First-principles data

Q: What does HSEsol give for In<sub>2</sub>GaP<sub>2</sub>As (P-3m1, trigonal)?
A: The calculated band-gap energy is 0.0 eV.

Task: estimate the HSE06 result for RuNi<sub>3</sub>Al<sub>4</sub> (P4/mmm, tetragonal).
Answer: mean density of states in a window of roughly ±0.4 eV centred on E<sub>F</sub> 0.264 states/eV per atom

Task: estimate the HSE06 result for molybdenum-site hafnium in MoP (molybdenum phosphide) (P3m1, trigonal) (substitution level 1/18) (remark: doubtful: it includes the strain energy of another functional's geometry).
Answer: ΔE<sub>sub</sub> -0.5 eV

Q: What does rMS-RPBEl give for a (11-20)-oriented YNiCuZn surface (R3m, rhombohedral) (film thickness 6.2 Å)?
A: The mean density of states in a window of roughly ±0.2 eV centred on E<sub>F</sub> is 0.504 states/eV per atom.

Q: What does PBEsol give for Ga4AlAsSb4 (Cm)?
A: The Voigt–Reuss–Hill shear modulus is 32.45 GPa, the E<sub>Hill</sub> is 81.31 GPa, the Poisson's ratio (Voigt–Reuss–Hill average) is 0.253, the Vickers hardness (empirical model) is 4.900 GPa, the v<sub>L</sub> (polycrystal) is 4.317 km/s and the polycrystalline transverse sound velocity is 2.483 km/s.

Task: estimate the PBEsol result for a (010)-oriented Li<sub>2</sub>TeS<sub>3</sub> surface (P2<sub>1</sub>/c, monoclinic) (film thickness 11.3 Å).
Answer: work function Φ 5.5 eV

Task: estimate the HISS+SOC result for a (10-10)-oriented film of MgLaPd<sub>2</sub>Ge<sub>2</sub> (≈8-Å-thick layer, indices in the ordered crystal's lattice basis).
Answer: calculated band-gap energy 0.0 eV

Q: What does PBEsol give for the (010) surface of Zr2NiCu (P21/m) (6.2 Å film)?
A: The mean density of states in a window of roughly ±0.2 eV centred on E<sub>F</sub> is 1.073 states/eV per atom.

Task: estimate the PBEsol result for a (11-20)-oriented HfZrPd<sub>4</sub>In<sub>2</sub> surface (P-6m2, hexagonal) (film thickness 4.5 Å).
Answer: work function Φ 4.5 eV

Task: estimate the PBEsol result for La<sub>3</sub>NPBi (P2<sub>1</sub>/m, monoclinic).
Answer: lowest optical-branch frequency at the BZ center (negative for an imaginary mode) 39.96 1/cm

Task: estimate the SevenNet-l3i5 (machine-learned potential) result for Ru<sub>3</sub>Pt<sub>3</sub>Ag<sub>4</sub>Cu<sub>4</sub> (P-1, triclinic).
Answer: bulk modulus B<sub>0</sub> 151 GPa

Q: What does PET-OMat-S (machine-learned potential) give for SrZn<sub>2</sub>Sn<sub>2</sub> (P2<sub>1</sub>/m, monoclinic)?
A: The cell volume per atom is 25 Å^3/atom.

Task: estimate the r2SCAN result for a neutral vanadium-on-molybdenum antisite defect in V<sub>6</sub>MoFe (Pm-3, cubic) (32-atom simulation cell).
Answer: mean density of states in a window of roughly ±0.4 eV centred on E<sub>F</sub> 1.047 states/eV per atom

Task: estimate the PBEsol result for tellurium-site phosphorus in Sn<sub>3</sub>AsTe<sub>2</sub> (P-1, triclinic) (substitution level 1/12).
Answer: ΔE<sub>sub</sub> 0.7 eV

Task: estimate the WC result for the (001) surface of MnSbTe (P21/c) (8.9 Å film) (remark: doubtful: it includes the strain energy of another functional's geometry).
Answer: specific surface energy 0.7 J/m^2

Q: What does r2SCAN give for the (001) surface of CrSi (P4/nmm) (10.3 Å film)?
A: The specific surface energy is 3.0 J/m^2.

Q: What does HSEsol give for the (001) surface of Ti5C4O (Immm) (15.2 Å film) (remark: doubtful: it includes the strain energy of another functional's geometry)?
A: The specific surface energy is 3.9 J/m^2.

Q: What does HISS give for the (101) surface of VW4Si3 (I4/mcm) (6.4 Å film) (remark: doubtful: it includes the strain energy of another functional's geometry)?
A: The specific surface energy is 2.8 J/m^2.

Q: What does PBEsol give for sulfur-site phosphorus in FrNa<sub>2</sub>AsS<sub>4</sub> (I-42m, tetragonal) (substitution level 1/16)?
A: The ΔE<sub>sub</sub> is 2.4 eV.

Task: estimate the r2SCAN result for the (101) surface of HfTi2Ge2 (P4/mbm) (12.2 Å film).
Answer: specific surface energy 2.2 J/m^2

Q: What does r2SCAN give for Fr3LuF6 (I4/m)?
A: The unit cell dimension a is 6.910 Å and the c-axis lattice parameter is 10.20 Å.

Q: What does HISS give for a sheet of TaNi2Te3 (P21/m) (2 layers)?
A: The mean density of states in a window of roughly ±0.2 eV centred on E<sub>F</sub> is 0.246 states/eV per atom.

Task: estimate the HSE06 result for a (100)-oriented TiMoCu surface (P4/nmm, tetragonal) (film thickness 4.7 Å).
Answer: mean density of states in a window of roughly ±0.2 eV centred on E<sub>F</sub> 0.548 states/eV per atom

Task: estimate the LDA result for AuSn<sub>4</sub> (I4<sub>1</sub>/a, tetragonal).
Answer: cell volume per atom 25 Å^3/atom
In the lab, AuSn4 (Aea2) shows a volume of 24.84 Å³/atom (diffraction).

Q: What does PBEsol give for sulfur-site chlorine in Hg<sub>3</sub>STe<sub>2</sub> (I-4m2, tetragonal) (substitution level 1/5)?
A: The unit cell dimension a is 4.539 Å, the c-axis lattice parameter is 18.82 Å, the mean dopant-site bond length (CN = 4) is 3.119 Å and the relative variation of the volume per atom is 2.675 %.

Q: What does r2SCAN+rVV10 give for a neutral Mg interstitial in Ca2MgPt7P3 (I-4m2) (26-atom cell)?
A: The mean density of states in a window of roughly ±0.4 eV centred on E<sub>F</sub> is 0.287 states/eV per atom.

Task: estimate the PET-MAD-S 1.6 (machine-learned potential) result for Sn substituting for Si in Sc3CuZn3Si2 (P31m) (1 in 6).
Answer: ΔE<sub>sub</sub> 0.8 eV

Task: estimate the LDA result for a (100)-oriented AgSbSe<sub>3</sub> surface (C2/m, monoclinic) (film thickness 13.6 Å).
Answer: work function Φ 5.5 eV

Task: estimate the HSE06 result for the (001) surface of Hf2TiN2 (C2/m) (5.6 Å film).
Answer: work function Φ 2.9 eV

Q: What does HSE06 give for LaCu2Zn2 (I4/mmm)?
A: The mean density of states in a window of roughly ±0.4 eV centred on E<sub>F</sub> is 0.534 states/eV per atom.

Task: estimate the HISS result for Sr<sub>8</sub>Sb<sub>5</sub>Te (I-4, tetragonal).
Answer: mean density of states in a window of roughly ±0.4 eV centred on E<sub>F</sub> 0.492 states/eV per atom

Q: What does r2SCAN+rVV10 give for NiCl<sub>2</sub> (nickel chloride) (P6<sub>3</sub>mc, hexagonal)?
A: The cell volume per atom is 20 Å^3/atom.
As measured, NiCl2 (R-3m) has a volume of 20.31 Å³/atom (diffraction).